Calculated properties

DFT (r2SCAN) predicts that NdWN3 (Pca21) has a B0 of 193 GPa. r²SCAN+rVV10 gives CsTi15B24Sb6 (P-31m) a B0 of 107 GPa. DFT (r2SCAN) gives BaSrScGaSnO3 (102) (P4/nmm) an E_vac − EF of 2.25 eV. DFT (r2SCAN) predicts that LiPt4Cu7 (21-2) (P2/m) has a r2SCAN E_ads(H2O, molecular) of -0.64 eV. DFT-PBEsol gives Ti8Pt8InSi7 (F-43m) an enthalpy of formation of -0.91 eV/atom. DFT (r2SCAN) gives interstitial C in Y8Rh3Pd21 (Fm-3m) a single-atom carbon binding energy in the host of 1.87 eV, a volume change on inserting one C atom of 3.4 Å^3 and a net cell magnetic moment change ΔM for one added C atom of 3.25 μB. r²SCAN+rVV10 gives NaPt2Al (P4/mmm) a B0 of 108 GPa. DFT (r2SCAN) predicts that CaRuGe (P4/nmm) has an average energy of a set of vacancies of 2.16 eV. DFT (r2SCAN) gives Sc3Mo2Si3 (P63/mcm) a density of 5.07 g/cc, a signed distance to the hull of all other phases (positive above) of 21 meV atom⁻¹, an E_coh of 5.37 eV/atom and a density of states at the Fermi energy of 0.46 per eV per atom. optB86b-vdW predicts that Al7Ge9Te8 (R3m) has a magnetization M of 0.00 μB per atom. r²SCAN+rVV10 gives IrHgIn2 (P42/mnm) an enthalpy of formation of -0.23 eV/atom. DFT (r2SCAN) predicts that CrNbO4 (001) (Pbcn) has a surface energy of 1.20 J m-2. hybrid DFT (HSE06) gives spinel CuIn5S8 a computed bandgap of 1.08 eV. Experimentally, CuIn5S8 (alloy, Fd-3m) has a band gap of 1.5 eV (optical gap). DFT (r2SCAN) gives Li3AgZn2Ge2O8 (P222) an enthalpy of formation of -1.78 eV/atom. DFT-PBEsol gives BaSc6Te8 (P2/m) a shear modulus of elasticity of 23 GPa and a Young's modulus of elasticity of 59 GPa. hybrid DFT (HSE06) gives BaYZnFeO5 (P4mm) a computed Eg (direct) of 2.28 eV and a density of 6.12 g/cc. DFT (r2SCAN) predicts that Hf2Ta6C6N3 (C2/m) has a density of 13.02 g/cc, an E_coh of 8.00 eV/atom and a density of states at the Fermi energy of 0.248 per eV per atom. r²SCAN+rVV10 predicts that PbY7Bi8Te24 (R3m) has a magnetization M of 0.00 μB per atom. hybrid DFT (HSE06) predicts that Cs2SiP2 (Ibam) has a computed Eg (direct) of 2.41 eV and a computed Eg (with SOC) of 2.01 eV. r²SCAN+rVV10 gives EuPb2Bi (P4/mmm) an equilibrium crystal shape (ECS) elongation of 1, a degree of flatness of the equilibrium particle shape of 1.09, a weighted surface energy of the Wulff shape of 0.63 J m-2, an E_f of a 5 nm nanoparticle of -0.380 eV/atom and a Wadell sphericity of the Wulff polyhedron of 0.94. DFT (r2SCAN) gives CaYHf8C3N7 (P2/m) a volume per atom of 12.3 A^3/atom. DFT (r2SCAN) predicts that RuO4 (I-43m) has a density of 3.05 g/cc, a signed distance to the hull of all other phases (positive above) of 64 meV atom⁻¹ and an E_coh of 4.20 eV/atom. In the lab, RuO4 (brown) shows a density of 3.29 g/cm³. the study of doping limits (r²SCAN+rVV10, against HSE06's band edges) predicts that Pb3CdS4 (R-3m) has a VBM-referenced Fermi energy at the hole-doping limit of -0.65 eV and an n-type pinning energy below the CBM of 0.13 eV. DFT (r2SCAN) predicts that NaLiTlMgSbSe4 (10-11) (R3m) has a surface energy of 0.32 J m-2.